Simulation summary

## Ti3NbO8 (Immm), at the lattice parameters of Ti3VO8
PBE results
remark: doubtful
density of states N(E) averaged over approximately E_F ± 0.4 eV: 0.345 states/eV per atom

## Na3ScF2Cl4 (I4/mmm)
PBE0 results
calculated min. direct gap: 6.539 eV

## antifluorite Mg2Pb, at a pressure of 3 GPa
r²SCAN+SOC results
mean atomic volume: 24.8 Å³/atom
lab value: Mg2Pb (Fm-3m) at ambient pressure: volume 26.62 Å³/atom (diffraction)

## NbP (P-6m2)
WC results
average Fermi velocity: 3.229 10⁵ m/s

## LiHgP (F-43m), (111) plane strained biaxially by +1%
PBE+D3(BJ) results
E(ε) − E(0): 1.409 meV per atom
average in-plane normal stress (+ tensile, − compressive): 1.186 GPa

## pyrochlore Ru2Hg2O7
PBE results
ΔH_f: -0.69 eV per atom

## Ga2TeSe (P-6m2), at a pressure of 3 GPa
GW (G₀W₀@PBE) results
remark: doubtful: the step to a band edge, which was taken from another method's bands, may not hold here
calculated min. direct gap: 0.842 eV
lab value: GaTe0.5Se0.5 (alloy, monoclinic, C2/m): band gap 1.8 eV (nanostructure, photoluminescence)

## CaCdO2 (P4/mmm)
PBE results
mean atomic volume: 13.8 Å³/atom

## GeSi3 (Imm2), +0.5% biaxial strain in the (010) plane
GFN1-xTB (tight binding) results
minimum optical phonon frequency ω_min at the Γ point (imaginary modes negative): 68.57 1/cm

## CuPt-ordered InGaAs2 (R3m)
PBE+D3 results
mean atomic volume: 26.1 Å³/atom

## FeTaO2S2 (P2/m), at the lattice parameters of FeTaO2Se2
LAK results
net magnetic moment μ: 0.00 Bohr magnetons per atom

## Cu4OS (P-43m), +1% uniaxial strain along [111]
PBEsol results
E(ε) − E(0): 0.000 meV per atom
uniaxial tensile stress (negative in compression): -0.044 GPa

## Ni2OTe (P21/m)
PBE results
density of states N(E) averaged over approximately E_F ± 0.2 eV: 0.763 states/eV per atom
spin polarization near the Fermi level: -4.47 %
maximum local spin moment: 0.579 Bohr magnetons

## Na2CuF4 (P21/c), (100) plane strained biaxially by +1.5%
PET-OMat-S (machine-learned potential) results
E(ε) − E(0): 1.425 meV per atom
average in-plane normal stress (+ tensile, − compressive): 1.169 GPa

## SnGeTi2O8 (Pmmm), under uniaxial strain of -0.8% in the [001] direction
HSE06 results
calculated VBM–CBM gap: 3.06 eV

## W2MoReSe8 (Pmm2)
LDA results
remark: doubtful: it includes the strain energy of another functional's geometry
ΔH_f: -0.52 eV per atom

## Pb3Cd3STe5 (Pmmm)
PBE results
density of states N(E) averaged over approximately E_F ± 0.4 eV: 0.185 states/eV per atom

## Li4AgInGe2 (R-3m)
PBEsol results
a-axis length: 4.444 Å
lattice parameter c: 21.86 Å
density ρ: 5.273 g/cc
⟨d_NN⟩: 2.668 Å

## Gd2CuO4 (I4/mmm), under uniaxial strain of -0.5% in the [110] direction
PBEsol results
net magnetic moment μ: 2.00 Bohr magnetons per atom

## B1 CsBr
r2SCAN results
Voigt–Reuss–Hill shear modulus: 5.34 GPa
Young's modulus (Voigt–Reuss–Hill average): 13.95 GPa
energy relative to the CsCl-type phase: 5.44 meV per atom
ν_H: 0.307
longitudinal acoustic velocity (polycrystalline average): 2.304 km s⁻¹
lab value: CsBr (CsCl structure, Pm-3m): Poisson's ratio 0.266 (polycrystal, 298 K, Voigt-Reuss-Hill average of single-crystal constants, from single-crystal elastic constants); CsBr (CsCl type, Pm-3m): longitudinal speed of sound 2.491 km/s (single crystal, 286 K, Hill average of single-crystal constants, ultrasonic pulse); CsBr (Pm-3m): Young's modulus 22.7 GPa (polycrystal, 260 K, Hill average computed from single-crystal elastic constants); CsBr (cubic, Pm-3m): shear modulus 8.8 GPa (polycrystal, 293 K)

## TiO2 (R32), at the lattice parameters of SnO2
PBE results
⟨d_NN⟩: 1.857 Å
⟨d⟩ from the Ti site to its 4 NNs: 1.861 Å

## HgGeI4, 2D sheet
PET-OMat-S (machine-learned potential) results
ΔH_f: -0.41 eV per atom

## CdSiNSb (P3m1)
r2SCAN results
a-axis length: 3.881 Å
lattice parameter c: 6.508 Å
density ρ: 5.403 g/cc
⟨d_NN⟩: 2.075 Å
minimum first-shell distance around Sb: 2.577 Å
first-shell Sb bond distance (max.): 2.887 Å

## Hf5SiN8 (R-3m), at 10 GPa
LDA results
remark: doubtful
harmonic mean of the directional hole effective masses: 0.582 m₀

## LiTaSe3 (R-3c)
PET-OMAD-S (machine-learned potential) results
remark: without LO-TO splitting
highest optical phonon frequency at Γ: 335 1/cm

## Hf2WMo3N6 (P3m1), under uniaxial strain of -1.6% in the [0001] direction
r2SCAN results
a-axis length: 2.941 Å
lattice parameter c: 16.90 Å
density ρ: 11.97 g/cc
⟨d_NN⟩: 2.197 Å
minimum first-shell distance around W: 2.180 Å
first-shell W bond distance (max.): 2.205 Å

## Co6Pd (P-3m1), under biaxial strain of +1.5% in the (0001) plane, other dimensions fixed
PBEsol results
density of states N(E) averaged over approximately E_F ± 0.4 eV: 0.980 states/eV per atom
spin polarization near the Fermi level: -57.73 %
maximum local spin moment: 1.743 Bohr magnetons
E(ε) − E(0): 8.104 meV per atom
average in-plane normal stress (+ tensile, − compressive): 7.538 GPa

## Cu2CdSn (P-6m2), under biaxial strain of +2.4% in the (11-20) plane, other dimensions fixed
PBE results
remark: doubtful
E(ε) − E(0): 9.398 meV per atom

## Sb2Se3 (Pnma), (100) plane strained biaxially by -0.75%
PET-OMat-S+D3(BJ) (machine-learned potential) results
E(ε) − E(0): 0.670 meV per atom
average in-plane normal stress (+ tensile, − compressive): -0.566 GPa

## Ta3NbC4 (Cmmm), under uniaxial strain of +3% in the [001] direction
PBE results
first-shell Nb bond distance (max.): 2.272 Å
average lateral strain: -0.713 %

## Na3Fe2ZnF9 (P4/mmm)
PBE+U results
a-axis length: 4.135 Å
lattice parameter c: 12.10 Å

## HfZr3O8 (Amm2), -3% biaxial strain in the (001) plane
PBE0@PBE results
calculated min. direct gap: 7.196 eV